- SnBiInTe$_4$, ultrathin sheet, +1.5% biaxial strain in its plane: LDA directional harmonic mean hole mass ⟨1/m$_h$*⟩⁻¹ 0.219 m₀, E(ε) − E(0) 3.363 meV/atom, average in-plane stress σ$_{2D}$ (+ tensile, − compressive) 1.491 N/m
- GeSb2Te4, sheet, -1% biaxial strain in its plane: PBE computed direct band gap 0.584 eV
- Janus SnSSe, -0.8% biaxial strain in the (0001) plane: PBE+D3 E(ε) − E(0) 1.131 meV/atom, average in-plane stress (tensile positive) -0.943 GPa
- MgCoO$_2$ (P3m1): CHGNet 0.3.0 (machine-learned potential) (remark: not the ground state; without LO-TO splitting) highest optical phonon frequency at Γ 441 1/cm
- HgGeSb$_2$ (R3m), -0.8% uniaxial strain along [0001]: PBEsol D(E) averaged from about 0.2 eV below to about 0.2 eV above E$_F$ 0.322 states/eV per atom, E(ε) − E(0) 0.253 meV/atom, tension-positive uniaxial stress -0.386 GPa
- NbOSe, ultrathin sheet: r2SCAN (remark: doubtful) work function Φ 5.45 eV
- Gd$_2$Mn$_2$Al (Cmce): PBE+U magnetic moment 1.96 μB per atom
- Ni$_2$MnIn (Fm$\bar{3}$m): LDA D(E) averaged from about 0.2 eV below to about 0.2 eV above E$_F$ 0.664 states/eV per atom, ⟨v$_F$⟩ 4.389 10⁵ m/s, spin polarization around the Fermi energy -30.11 %, highest spin magnetic moment among all atomic sites 3.169 μB [experiment: ordered moment 3.7 μB (for Mn, 15 K, XMCD)]